Relaxed structures from a DFT study of Ag on Nb's site in Nb2O5 (C2/c)

They can include metastable forms and reference structures, such as a clean host or a free molecule. Learned potentials proposed many of the starting structures, and made any amorphous part.

A periodic cell (1 Ag, 47 Nb and 120 O atoms, charge -1, atomic moments summing to 1 μB), relaxed in r2SCAN with forces of up to 0.13 eV/Å left:
168
Lattice="-12.7944 0 -0.0595 -3.5454 7.3394 -10.813 -3.5454 -7.3394 -10.813" pbc="T T T"
O -7.451 0.409 -20.317
O -10.252 -0.36 -19.631
O -12.789 0.274 -19.115
O -15.656 -0.276 -18.763
O -11.757 -2.088 -18.259
O -18.188 0.411 -18.304
Nb -9.965 -1.182 -17.6
Nb -6.401 -1.195 -17.594
O -8.176 -0.455 -17.593
Nb -16.329 1.296 -17.609
Nb -12.766 1.252 -17.576
O -14.558 2.002 -17.58
O -17.381 -2.072 -16.989
O -17.381 2.821 -16.963
O -10.978 0.358 -16.925
O -7.103 -2.724 -16.427
O -13.494 -0.288 -16.399
O -7.111 2.177 -16.415
O -9.953 -2.174 -16.065
O -16.363 0.281 -16.093
O -9.947 2.712 -16.038
O -12.472 -2.83 -15.56
O -6.078 -0.351 -15.56
O -12.467 2.086 -15.535
O -8.876 -4.449 -14.902
Nb -10.666 -3.721 -14.895
Nb -7.099 -3.715 -14.884
O -15.3 -2.006 -14.936
Nb -17.075 -1.266 -14.932
Nb -13.506 -1.309 -14.874
O -8.885 0.455 -14.886
Nb -10.682 1.175 -14.867
Nb -7.105 1.186 -14.887
O -15.284 2.899 -14.9
Nb -17.067 3.631 -14.907
Nb -13.502 3.647 -14.877
O -5.3 -2.806 -14.223
O -11.701 -0.38 -14.229
O -5.296 2.081 -14.211
O -11.667 4.512 -14.227
O -14.2 -4.637 -13.74
O -7.824 -2.175 -13.726
O -14.225 0.246 -13.725
O -7.81 2.731 -13.718
O -14.171 5.154 -13.702
O -17.054 -5.162 -13.39
O -10.651 -2.754 -13.353
O -17.068 -0.284 -13.396
O -17.062 4.606 -13.369
O -10.65 2.147 -13.331
O -6.783 -4.526 -12.849
O -13.191 -2.146 -12.839
O -6.8 0.354 -12.838
O -13.175 2.784 -12.848
O -6.784 5.263 -12.825
Nb -11.367 -6.084 -12.188
Nb -7.8 -6.059 -12.172
O -9.585 -5.342 -12.201
Nb -4.978 -3.613 -12.165
O -15.995 -2.896 -12.22
Nb -11.443 -1.229 -12.202
Nb -7.845 -1.185 -12.191
O -9.631 -0.493 -12.211
Nb -14.209 1.25 -12.204
Nb -4.994 1.255 -12.169
O -15.998 1.973 -12.213
Nb -11.38 3.707 -12.176
Nb -7.805 3.714 -12.179
O -9.588 4.431 -12.179
Nb -14.214 6.205 -12.172
Nb -4.986 6.161 -12.156
Nb -14.262 -3.776 -12.111
O -12.367 -4.543 -11.517
O -6.014 -2.084 -11.518
O -12.408 0.343 -11.531
O -6.003 2.806 -11.514
O -12.385 5.235 -11.549
O -14.951 -5.261 -11.104
O -14.932 4.59 -11.068
O -8.529 -2.729 -11.018
O -14.921 -0.292 -11.034
O -8.525 2.161 -11.024
O -8.522 7.07 -11.023
O -11.334 -7.058 -10.655
O -4.979 -4.603 -10.635
O -11.357 -2.16 -10.629
O -4.982 0.273 -10.635
O -11.371 2.712 -10.642
O -4.971 5.169 -10.626
O -7.497 -5.252 -10.154
O -13.896 2.07 -10.164
O -13.838 6.878 -10.233
O -13.898 -2.835 -10.15
O -7.506 -0.369 -10.146
O -7.495 4.534 -10.139
Nb -5.603 -6.183 -9.476
O -10.29 -4.445 -9.476
Nb -12.061 -3.693 -9.497
Nb -8.495 -3.733 -9.49
O -3.914 -1.987 -9.461
Nb -14.914 -1.283 -9.505
Nb -5.703 -1.274 -9.476
O -10.301 0.445 -9.483
Nb -12.085 1.169 -9.492
Nb -8.518 1.177 -9.489
O -3.908 2.903 -9.458
Nb -14.908 3.619 -9.534
Nb -5.694 3.625 -9.468
O -10.305 5.369 -9.511
Nb -12.125 6.094 -9.496
Nb -8.528 6.082 -9.49
Ag -14.838 -6.119 -9.357
O -13.046 -5.244 -8.817
O -6.715 -2.815 -8.815
O -13.111 -0.373 -8.844
O -6.717 2.08 -8.822
O -13.113 4.512 -8.844
O -2.915 -4.488 -8.324
O -9.236 -2.175 -8.319
O -2.84 0.278 -8.298
O -9.242 2.727 -8.335
O -2.845 5.183 -8.319
O -12.093 2.154 -7.954
O -5.673 -5.163 -7.935
O -12.081 -2.725 -7.945
O -5.693 -0.282 -7.945
O -5.684 4.605 -7.931
O -14.601 -2.058 -7.457
O -14.616 2.812 -7.469
O -8.214 -4.546 -7.434
O -8.209 0.359 -7.444
Nb -6.391 -3.66 -6.77
Nb -2.842 -3.607 -6.756
Nb -12.796 -1.182 -6.789
Nb -9.219 -1.197 -6.787
O -11.01 -0.462 -6.787
Nb -6.408 1.255 -6.773
Nb -2.834 1.263 -6.765
O -4.622 1.983 -6.771
Nb -12.808 3.713 -6.812
Nb -9.236 3.704 -6.796
O -11.021 4.435 -6.806
O -4.633 -2.879 -6.727
O -7.43 -2.102 -6.118
O -13.824 0.367 -6.145
O -7.431 2.8 -6.132
O -9.957 -2.723 -5.61
O -3.553 -0.276 -5.597
O -9.951 2.159 -5.641
O -12.809 2.733 -5.271
O -12.795 -2.164 -5.25
O -6.395 0.268 -5.241
O -2.523 -2.797 -4.692
O -8.917 -0.363 -4.734
O -2.529 2.085 -4.716
O -5.331 -1.988 -4.057
Nb -7.126 -1.276 -4.073
Nb -3.554 -1.253 -4.057
O -11.732 0.458 -4.102
Nb -13.517 1.183 -4.105
Nb -9.946 1.19 -4.092
O -1.742 -0.357 -3.388
O -8.132 2.075 -3.434
O -4.256 0.285 -2.894
O -7.102 -0.288 -2.54
O -9.618 0.362 -2.056
O -12.452 -0.457 -1.447
O -2.452 0.368 -0.694

A periodic cell (1 Ag, 47 Nb and 120 O atoms, charge +1, atomic moments summing to 2.7 μB), relaxed in r2SCAN with forces of up to 0.25 eV/Å left:
168
Lattice="-12.7944 0 -0.0595 -3.5454 7.3394 -10.813 -3.5454 -7.3394 -10.813" pbc="T T T"
O -7.436 0.568 -20.741
O -10.223 -0.366 -19.654
O -12.744 0.303 -19.176
O -15.631 -0.281 -18.739
O -11.752 -2.065 -18.279
O -18.087 0.334 -18.053
O -8.141 -0.438 -17.653
Nb -9.926 -1.177 -17.602
Nb -12.725 1.286 -17.636
O -14.502 2.018 -17.567
Nb -6.37 -1.207 -17.543
Nb -16.273 1.265 -17.528
O -10.953 0.375 -16.962
O -17.346 2.81 -16.953
O -17.353 -2.107 -16.92
O -13.499 -0.275 -16.521
O -7.103 -2.728 -16.4
O -7.076 2.148 -16.428
O -9.933 -2.15 -16.064
O -9.934 2.745 -16.064
O -16.278 0.281 -15.985
O -12.458 -2.771 -15.567
O -12.446 2.083 -15.575
O -6.059 -0.384 -15.48
Nb -13.491 -1.209 -14.97
O -8.89 -4.422 -14.877
Nb -10.678 -3.695 -14.889
Nb -7.101 -3.721 -14.864
O -15.254 -2 -14.866
Nb -17.047 -1.267 -14.891
O -8.866 0.451 -14.905
Nb -10.644 1.207 -14.91
Nb -7.081 1.179 -14.885
O -15.27 2.905 -14.922
Nb -17.059 3.619 -14.918
Nb -13.483 3.628 -14.921
O -11.679 -0.348 -14.253
O -11.664 4.523 -14.256
O -5.282 -2.827 -14.18
O -5.271 2.067 -14.207
O -14.197 0.308 -13.78
O -7.8 -2.147 -13.72
O -7.802 2.721 -13.726
O -14.162 5.137 -13.748
O -14.251 -4.649 -13.632
O -17.09 -5.19 -13.363
O -10.657 -2.682 -13.368
O -10.633 2.16 -13.362
O -17.093 4.586 -13.375
O -17.052 -0.314 -13.334
O -13.183 -2.025 -12.931
O -13.159 2.794 -12.874
O -6.809 5.262 -12.851
O -6.821 -4.533 -12.823
O -6.768 0.385 -12.826
Nb -11.402 -6.113 -12.176
Nb -7.866 -6.1 -12.246
O -9.643 -5.333 -12.209
Nb -4.999 -3.614 -12.178
Nb -14.085 -3.482 -12.225
Nb -7.756 -1.164 -12.189
Nb -11.299 -1.109 -12.224
O -9.547 -0.399 -12.158
Nb -14.182 1.262 -12.222
Nb -4.962 1.28 -12.158
O -15.97 1.987 -12.214
Nb -11.371 3.703 -12.187
Nb -7.814 3.694 -12.184
O -9.583 4.437 -12.198
Nb -14.208 6.135 -12.203
Nb -5.054 6.135 -12.188
O -15.958 -3.059 -12.082
O -12.387 0.372 -11.561
O -12.378 5.228 -11.56
O -12.587 -4.625 -11.467
O -5.986 -2.046 -11.521
O -5.991 2.823 -11.514
O -14.896 -0.317 -11.074
O -14.929 4.575 -11.068
O -8.521 -2.69 -11.026
O -8.524 2.17 -11.016
O -8.52 7.068 -11.038
O -16.151 -6.06 -10.948
O -11.419 -2.18 -10.745
O -11.36 2.715 -10.652
O -11.334 -7.052 -10.633
O -5.104 -4.537 -10.599
O -4.968 0.309 -10.609
O -4.987 5.209 -10.621
O -13.954 -2.884 -10.165
O -13.891 2.076 -10.166
O -13.829 6.863 -10.234
O -7.613 -5.234 -10.108
O -7.489 -0.346 -10.119
O -7.499 4.534 -10.146
Nb -5.991 -6.034 -9.5
O -10.307 -4.391 -9.516
Nb -12.106 -3.678 -9.481
Nb -14.926 -1.248 -9.506
Nb -5.69 -1.225 -9.451
O -10.304 0.45 -9.491
Nb -12.092 1.19 -9.488
Nb -8.526 1.189 -9.476
Nb -14.91 3.629 -9.514
Nb -5.699 3.631 -9.47
O -10.316 5.345 -9.528
Nb -12.145 6.09 -9.475
Nb -8.565 6.05 -9.506
Nb -8.596 -3.554 -9.429
O -3.911 -1.97 -9.448
O -3.909 2.92 -9.45
Ag -14.705 -6.216 -9.25
O -13.118 -0.365 -8.862
O -6.711 -2.782 -8.811
O -6.718 2.095 -8.806
O -13.097 4.5 -8.826
O -12.938 -5.218 -8.714
O -2.868 -4.6 -8.339
O -9.266 -2.087 -8.312
O -2.844 0.296 -8.317
O -9.245 2.73 -8.313
O -2.795 5.213 -8.314
O -12.046 -2.661 -7.97
O -5.7 -5.185 -7.93
O -5.687 -0.264 -7.905
O -12.082 2.147 -7.941
O -5.681 4.615 -7.934
O -8.196 -4.484 -7.456
O -14.59 -2.089 -7.482
O -14.612 2.813 -7.459
O -8.216 0.389 -7.418
Nb -2.812 -3.67 -6.795
Nb -6.395 -3.573 -6.766
O -4.6 -2.912 -6.769
Nb -12.825 -1.177 -6.789
O -11.032 -0.41 -6.774
Nb -6.408 1.286 -6.752
Nb -2.844 1.274 -6.768
O -4.623 2.01 -6.754
Nb -12.799 3.704 -6.787
Nb -9.229 3.734 -6.789
O -11.018 4.445 -6.785
Nb -9.265 -1.107 -6.724
O -13.845 0.368 -6.153
O -7.423 -2.053 -6.112
O -7.434 2.831 -6.11
O -9.943 -2.706 -5.636
O -3.566 -0.293 -5.641
O -9.958 2.215 -5.583
O -12.802 -2.154 -5.255
O -12.805 2.714 -5.25
O -6.414 0.305 -5.216
O -2.525 -2.821 -4.721
O -8.938 -0.335 -4.736
O -2.542 2.082 -4.715
O -5.347 -1.99 -4.08
Nb -7.121 -1.264 -4.069
Nb -3.547 -1.286 -4.113
O -11.744 0.464 -4.106
Nb -13.532 1.18 -4.1
Nb -9.972 1.216 -4.057
O -1.784 -0.365 -3.425
O -8.169 2.13 -3.397
O -4.318 0.285 -2.965
O -7.143 -0.279 -2.52
O -9.656 0.356 -2.046
O -12.465 -0.554 -1.537
O -2.489 0.388 -0.742

A periodic cell (1 Ag, 47 Nb and 120 O atoms, charge +3, atomic moments summing to 0.9 μB), relaxed in r2SCAN:
168
Lattice="-12.7944 0 -0.0595 -3.5454 7.3394 -10.813 -3.5454 -7.3394 -10.813" pbc="T T T"
O -17.425 -0.343 -20.998
O -10.254 -0.412 -19.593
O -12.745 0.302 -19.158
O -15.646 -0.267 -18.725
O -11.771 -2.065 -18.26
O -18.102 0.352 -18.032
O -8.175 -0.431 -17.654
Nb -16.286 1.322 -17.584
Nb -12.731 1.287 -17.623
O -14.518 2.045 -17.622
Nb -9.943 -1.205 -17.539
Nb -6.385 -1.172 -17.545
O -17.34 2.837 -16.966
O -17.358 -2.07 -16.92
O -10.975 0.367 -16.937
O -13.525 -0.247 -16.505
O -7.133 -2.712 -16.403
O -7.075 2.164 -16.432
O -9.931 2.744 -16.071
O -9.919 -2.147 -15.992
O -16.235 0.382 -15.977
O -12.466 -2.757 -15.553
O -12.457 2.107 -15.571
O -6.068 -0.36 -15.476
Nb -13.501 -1.189 -14.957
Nb -16.995 -1.103 -14.98
O -8.936 -4.453 -14.889
Nb -10.729 -3.686 -14.863
Nb -7.188 -3.739 -14.903
O -15.263 -1.975 -14.879
O -8.875 0.475 -14.891
Nb -10.654 1.234 -14.894
Nb -7.098 1.211 -14.877
O -15.27 2.928 -14.916
Nb -17.053 3.64 -14.908
Nb -13.482 3.654 -14.909
O -5.239 -2.792 -14.265
O -11.681 -0.338 -14.23
O -5.274 2.088 -14.203
O -11.686 4.558 -14.237
O -14.196 0.324 -13.768
O -7.752 -2.179 -13.688
O -7.804 2.738 -13.715
O -14.204 5.185 -13.748
O -14.257 -4.635 -13.63
O -17.074 -5.177 -13.374
O -10.655 2.2 -13.355
O -17.077 4.616 -13.369
O -10.676 -2.692 -13.332
O -17.062 -0.312 -13.338
O -13.192 -2.012 -12.92
O -13.177 2.832 -12.86
O -6.762 -4.518 -12.816
O -6.768 0.371 -12.816
O -6.801 5.277 -12.832
Nb -5 -3.439 -12.499
Nb -11.383 -6.105 -12.172
Nb -7.834 -6.086 -12.208
O -9.612 -5.331 -12.182
Nb -14.088 -3.478 -12.224
Nb -7.775 -1.157 -12.169
Nb -11.316 -1.079 -12.232
O -9.549 -0.397 -12.18
Nb -14.198 1.293 -12.214
O -15.987 1.998 -12.219
Nb -11.394 3.748 -12.171
Nb -7.822 3.721 -12.175
O -9.595 4.46 -12.177
Nb -5.015 6.15 -12.164
Nb -14.237 6.171 -12.21
O -15.994 -3.043 -12.101
Nb -4.982 1.296 -12.148
O -12.39 0.39 -11.563
O -12.576 -4.598 -11.482
O -5.964 -2.121 -11.482
O -5.997 2.833 -11.501
O -12.419 5.283 -11.524
O -14.9 -0.3 -11.074
O -8.528 -2.689 -11.018
O -8.522 2.178 -11.014
O -14.933 4.635 -11.042
O -8.49 7.101 -10.982
O -3.705 -5.506 -10.873
O -11.435 -2.155 -10.726
O -11.378 2.745 -10.651
O -11.341 -7.032 -10.622
O -4.763 -4.682 -10.647
O -4.971 0.3 -10.612
O -4.991 5.227 -10.593
O -13.97 -2.884 -10.17
O -13.901 2.095 -10.165
O -7.473 -5.179 -10.116
O -7.485 -0.356 -10.135
O -7.514 4.539 -10.127
O -3.811 -6.552 -9.952
O -10.3 -4.396 -9.512
Nb -12.072 -3.635 -9.523
Nb -14.925 -1.234 -9.509
O -10.312 0.471 -9.504
Nb -12.101 1.213 -9.482
Nb -8.529 1.195 -9.48
Nb -14.924 3.65 -9.504
O -10.359 5.349 -9.519
Nb -8.606 6.027 -9.482
Nb -12.17 6.115 -9.466
Nb -5.993 -6.165 -9.434
Nb -8.575 -3.549 -9.418
O -3.904 -1.975 -9.441
Nb -5.675 -1.213 -9.435
O -3.917 2.933 -9.447
Nb -5.708 3.64 -9.448
Ag -14.701 -6.091 -9.32
O -13.118 -0.358 -8.859
O -12.989 -5.25 -8.781
O -6.694 -2.787 -8.808
O -6.721 2.095 -8.802
O -13.116 4.534 -8.823
O -2.793 -4.591 -8.356
O -9.254 -2.093 -8.313
O -2.848 0.301 -8.31
O -9.253 2.732 -8.317
O -2.813 5.231 -8.307
O -5.668 -5.185 -7.953
O -12.071 -2.685 -7.977
O -5.684 -0.257 -7.893
O -12.093 2.17 -7.94
O -5.704 4.603 -7.897
O -8.176 -4.498 -7.461
O -14.598 -2.074 -7.471
O -14.621 2.831 -7.459
O -8.217 0.39 -7.42
Nb -6.403 -3.568 -6.769
Nb -2.816 -3.634 -6.774
O -4.593 -2.909 -6.794
Nb -12.83 -1.159 -6.792
O -11.031 -0.412 -6.791
Nb -2.851 1.288 -6.768
Nb -12.816 3.726 -6.776
Nb -9.252 3.721 -6.785
O -11.03 4.452 -6.781
Nb -9.263 -1.101 -6.724
Nb -6.418 1.303 -6.745
O -4.627 2.019 -6.747
O -7.419 -2.056 -6.106
O -13.846 0.381 -6.147
O -7.447 2.839 -6.1
O -9.944 -2.694 -5.633
O -3.566 -0.271 -5.612
O -9.966 2.218 -5.571
O -12.808 -2.141 -5.261
O -6.422 0.311 -5.213
O -12.817 2.728 -5.248
O -2.53 -2.816 -4.749
O -8.94 -0.329 -4.737
O -2.554 2.102 -4.707
O -5.343 -1.976 -4.069
Nb -3.543 -1.27 -4.092
Nb -7.114 -1.243 -4.063
O -11.75 0.462 -4.101
Nb -13.535 1.178 -4.108
Nb -9.978 1.207 -4.05
O -1.78 -0.356 -3.407
O -8.182 2.125 -3.381
O -4.3 0.297 -2.923
O -7.13 -0.265 -2.508
O -9.65 0.374 -2.037
O -12.475 -0.455 -1.463
O -2.45 0.413 -0.686

A periodic cell (1 Ag, 47 Nb and 120 O atoms, charge +5, atomic moments summing to 0.9 μB), relaxed in r2SCAN with forces of up to 0.19 eV/Å left:
168
Lattice="-12.7944 0 -0.0595 -3.5454 7.3394 -10.813 -3.5454 -7.3394 -10.813" pbc="T T T"
O -7.463 0.296 -20.45
O -10.265 -0.444 -19.626
O -12.77 0.296 -19.196
O -15.911 -0.226 -18.775
O -11.791 -2.1 -18.3
O -18.46 0.64 -17.977
O -6.683 1.633 -17.881
Nb -12.705 1.23 -17.651
Nb -16.262 1.415 -17.733
O -14.519 2.063 -17.676
Nb -9.97 -1.247 -17.593
O -8.201 -0.502 -17.609
Nb -6.488 -1.39 -17.495
O -17.37 -2.018 -17.007
O -10.984 0.336 -16.972
O -17.355 2.875 -16.969
O -13.544 -0.25 -16.544
O -7.049 2.058 -16.52
O -7.17 -2.821 -16.423
O -16.318 0.411 -16.139
O -9.871 2.691 -16.122
O -9.934 -2.197 -16.041
O -12.474 -2.782 -15.592
O -12.413 2.087 -15.588
O -6.111 -0.396 -15.525
Nb -16.948 -1.071 -15.073
O -15.248 -1.958 -14.962
Nb -13.47 -1.195 -14.991
O -8.944 -4.509 -14.896
Nb -10.749 -3.697 -14.907
O -8.847 0.45 -14.91
Nb -10.661 1.234 -14.911
O -15.208 2.876 -14.892
Nb -16.948 3.604 -14.874
Nb -13.418 3.663 -14.927
Nb -7.211 -3.841 -14.839
Nb -7.082 1.037 -14.671
O -5.207 -2.767 -14.298
O -11.656 -0.353 -14.266
O -11.648 4.536 -14.251
O -5.258 2.095 -14.236
O -14.171 0.312 -13.805
O -7.779 2.755 -13.825
O -14.18 5.153 -13.777
O -14.238 -4.659 -13.663
O -7.748 -2.21 -13.714
O -10.669 -2.719 -13.372
O -17.048 -0.258 -13.438
O -10.613 2.174 -13.366
O -17.023 4.629 -13.374
O -17.037 -5.2 -13.315
O -13.164 -2.033 -12.969
O -6.746 -4.506 -12.854
O -6.774 0.333 -12.851
O -13.117 2.811 -12.867
O -6.776 5.287 -12.836
Nb -4.928 -3.433 -12.556
Nb -14.077 -3.486 -12.274
Nb -11.395 -6.14 -12.193
O -15.957 -2.912 -12.24
Nb -11.301 -1.124 -12.237
O -9.525 -0.446 -12.196
Nb -14.143 1.277 -12.249
Nb -4.901 1.286 -12.166
O -15.937 2.011 -12.223
Nb -11.353 3.723 -12.171
Nb -7.779 3.704 -12.24
O -9.555 4.434 -12.196
Nb -14.223 6.133 -12.224
Nb -4.957 6.169 -12.158
Nb -7.836 -6.006 -12.075
O -9.609 -5.321 -12.147
Nb -7.793 -1.289 -12.127
O -12.367 0.362 -11.574
O -5.984 2.797 -11.557
O -12.573 -4.618 -11.511
O -5.946 -2.157 -11.512
O -12.386 5.262 -11.52
O -14.894 -0.283 -11.121
O -8.489 2.141 -11.085
O -14.922 4.563 -11.087
O -8.532 -2.771 -11.049
O -8.484 7.09 -11.009
O -11.414 -2.202 -10.748
O -4.948 0.27 -10.658
O -11.341 2.726 -10.652
O -11.383 -7.031 -10.622
O -4.992 5.167 -10.639
O -4.472 -4.596 -10.507
O -7.347 -5.198 -10.181
O -16.015 -4.49 -10.2
O -13.935 -2.835 -10.224
O -7.462 -0.394 -10.178
O -13.867 2.063 -10.177
O -7.516 4.504 -10.176
O -13.907 6.865 -10.22
Ag -14.933 -6.175 -9.691
Nb -14.902 -1.214 -9.563
Nb -5.669 -6.357 -9.48
O -10.303 -4.431 -9.52
Nb -12.101 -3.688 -9.544
Nb -8.516 -3.725 -9.461
O -3.868 -1.968 -9.486
Nb -5.659 -1.252 -9.462
O -10.287 0.441 -9.525
Nb -12.063 1.187 -9.489
Nb -8.496 1.175 -9.542
O -3.91 2.889 -9.47
Nb -14.912 3.593 -9.546
Nb -5.692 3.607 -9.492
O -10.36 5.382 -9.507
Nb -8.566 5.999 -9.515
Nb -12.188 6.068 -9.5
O -13.259 -5.184 -8.864
O -6.687 -2.806 -8.851
O -13.082 -0.38 -8.85
O -6.714 2.06 -8.845
O -13.111 4.489 -8.849
O -9.209 -2.178 -8.366
O -9.248 2.699 -8.37
O -2.811 0.291 -8.324
O -2.809 5.175 -8.314
O -5.634 -5.195 -8.043
O -12.093 -2.728 -7.999
O -5.65 -0.283 -7.927
O -12.075 2.143 -7.935
O -5.705 4.562 -7.936
O -8.149 -4.542 -7.497
O -14.6 -2.107 -7.528
O -8.182 0.345 -7.474
O -14.609 2.805 -7.461
Nb -6.356 -3.678 -6.854
O -4.5 -3.027 -6.921
Nb -9.154 -1.199 -6.814
Nb -12.73 -1.146 -6.809
O -10.962 -0.475 -6.782
Nb -2.816 1.25 -6.771
Nb -6.396 1.274 -6.787
O -4.6 1.971 -6.753
Nb -12.805 3.694 -6.805
Nb -9.253 3.667 -6.833
O -11.033 4.429 -6.825
Nb -2.72 -3.384 -6.434
O -7.37 -2.123 -6.155
O -13.801 0.358 -6.141
O -7.448 2.8 -6.143
O -9.911 -2.745 -5.67
O -3.526 -0.317 -5.612
O -9.966 2.18 -5.608
O -12.827 -2.187 -5.297
O -6.392 0.275 -5.254
O -12.83 2.751 -5.237
O -8.903 -0.364 -4.762
O -2.576 -2.793 -4.663
O -2.54 2.066 -4.684
O -5.311 -1.983 -4.07
Nb -7.097 -1.254 -4.096
O -11.732 0.442 -4.114
Nb -13.487 1.183 -4.094
Nb -9.938 1.165 -4.092
Nb -3.617 -1.073 -3.953
O -1.734 -0.351 -3.387
O -8.176 2.097 -3.409
O -4.297 0.388 -2.891
O -7.1 -0.275 -2.534
O -9.633 0.337 -2.052
O -12.428 -0.431 -1.458
O -2.42 0.425 -0.709

The host's own cell (Nb2O5), relaxed in HSE06 with the lattice held:
{"group": "C2/c", "cell": {"a": 12.795, "b": 4.893, "c": 5.577, "beta": 104.55}, "sites": [["Nb", "8f", 0.1409, 0.2429, 0.2521], ["O", "4e", 0, 0.1143, 0.25], ["O", "8f", 0.1117, 0.4465, 0.9787], ["O", "8f", 0.2052, 0.068, 0.627]]}

A periodic cell (1 Ag, 19 Nb and 50 O atoms, charge +6, net moment 2 μB), relaxed in HSE06 with forces of up to 0.12 eV/Å left:
70
Lattice="6.3972 -7.3394 0.0298 -7.8231 -2.4465 5.3619 -4.9713 -7.3394 -5.4214" pbc="T T T"
O 0.938 -14.191 -4.185
Nb -3.342 -10.95 -4.203
Ag -3.531 -6.23 -4.069
Nb -0.775 -13.694 -4.047
O -1.663 -10.112 -3.467
O -1.774 -15.091 -3.294
O -4.125 -9.404 -2.973
O -0.757 -12.527 -2.628
O -7.068 -10.027 -2.6
O -0.976 -7.544 -2.553
O -3.194 -11.808 -2.15
O 3.173 -9.473 -2.073
O -3.571 -6.721 -1.68
O -4.588 -5.756 -1.567
Nb -4.081 -13.213 -1.421
Nb -1.303 -11.046 -1.419
O 0.524 -10.47 -1.433
Nb -7.819 -8.555 -1.434
O -5.975 -12.879 -1.347
Nb -4.262 -8.773 -1.33
O -6.085 -7.969 -1.295
Nb 2.208 -6.144 -1.287
Nb -1.342 -5.989 -1.349
O 0.415 -5.411 -1.298
Nb 2.322 -10.744 -0.99
O -8.776 -12.016 -0.895
O -2.451 -9.47 -0.769
O -2.667 -14.41 -0.714
O 4.025 -6.922 -0.72
O -2.366 -4.444 -0.686
O -4.994 -10.203 -0.265
O 1.5 -2.676 -0.288
O -4.792 -5.303 -0.239
O 1.525 -7.565 -0.09
O -1.48 -12.041 0.023
O -8.068 -9.55 0.088
O -1.493 -7.043 0.109
O -1.397 -2.071 0.051
O -10.258 -10.269 0.381
O -7.309 -14.092 0.566
O -4.028 -12.638 0.601
O 2.664 -5.125 0.569
O -4.022 -7.797 0.673
O -3.947 -2.719 0.656
O -6.253 -14.03 1.103
O -0.385 -9.289 1.225
Nb -2.156 -8.559 1.234
O -6.912 -6.994 1.222
Nb -1.847 -3.502 1.238
Nb -8.513 -10.986 1.339
Nb -8.719 -6.173 1.288
O -0.178 -4.284 1.348
O -6.734 -11.588 1.394
Nb -4.954 -10.996 1.379
Nb -5.196 -6.487 1.406
Nb 1.267 -8.462 1.474
O -2.892 -5.153 1.884
O -3.161 -10.138 1.961
O -9.687 -7.618 2.055
O -5.557 -4.724 2.235
O -5.637 -9.482 2.515
O 0.665 -7.048 2.577
O -8.564 -5.137 2.723
O -2.177 -7.68 2.815
O -4.655 -6.985 3.213
O -4.679 -2.178 3.234
Nb -2.751 -5.88 3.517
Nb -5.559 -3.765 3.779
Nb -2.706 -10.853 3.895
O -0.952 -10.336 3.888

A periodic cell (1 Ag, 19 Nb and 50 O atoms, charge +4, net moment 2 μB), relaxed in HSE06 with forces of up to 0.22 eV/Å left:
70
Lattice="6.3972 -7.3394 0.0298 -7.8231 -2.4465 5.3619 -4.9713 -7.3394 -5.4214" pbc="T T T"
Nb -3.362 -10.961 -4.197
Ag -3.55 -6.254 -4.228
O -5.478 -7.012 -4.118
Nb -0.7 -13.648 -4.048
O -1.688 -10.127 -3.441
O -1.795 -15.014 -3.309
O -4.149 -9.46 -2.917
O -0.683 -12.462 -2.632
O -7.074 -9.996 -2.634
O -0.986 -7.529 -2.59
O -3.189 -11.856 -2.128
O 3.155 -9.478 -2.074
O -3.559 -6.701 -1.67
O -4.546 -5.733 -1.615
O -5.983 -12.671 -1.453
Nb -4.114 -13.191 -1.355
Nb -1.29 -11.012 -1.438
O 0.523 -10.401 -1.4
Nb -7.81 -8.525 -1.403
Nb -1.356 -6.008 -1.363
Nb -4.288 -8.75 -1.304
O -6.054 -7.919 -1.341
Nb 2.195 -6.125 -1.267
O 0.41 -5.414 -1.311
Nb 2.308 -10.746 -0.975
O -8.759 -12.008 -0.827
O -2.438 -9.448 -0.755
O -2.641 -14.388 -0.673
O 4.003 -6.953 -0.694
O -2.399 -4.462 -0.68
O -4.849 -5.286 -0.275
O 1.456 -2.774 -0.315
O -4.989 -10.156 -0.212
O 1.489 -7.543 -0.052
O -1.468 -12.005 0.013
O -1.436 -2.128 0.038
O -7.309 -14.437 0.13
O -7.829 -9.522 0.076
O -1.483 -7.049 0.082
O -6.077 -14.361 0.436
O -10.238 -10.356 0.414
O -4.019 -12.609 0.625
O 2.623 -5.137 0.586
O -4.014 -7.746 0.704
O -3.973 -2.723 0.671
O -6.778 -11.667 1.319
Nb -8.638 -10.95 1.256
O -0.372 -9.258 1.286
Nb -2.17 -8.603 1.265
O -6.834 -6.897 1.258
Nb -8.682 -6.156 1.302
O -0.208 -4.306 1.347
Nb -1.896 -3.571 1.27
Nb -5.068 -11.038 1.401
Nb 1.294 -8.423 1.524
Nb -5.115 -6.381 1.465
O -2.982 -5.177 1.917
O -3.163 -10.113 1.993
O -9.629 -7.574 2.046
O -5.539 -4.683 2.381
O -5.666 -9.528 2.564
O 0.632 -7.066 2.676
O -8.555 -5.093 2.732
O -2.143 -7.627 2.784
O -4.639 -7.007 3.266
O -4.647 -2.141 3.296
Nb -2.74 -5.876 3.619
Nb -2.738 -10.878 3.926
Nb -5.598 -3.678 3.932
O -0.983 -10.292 3.961
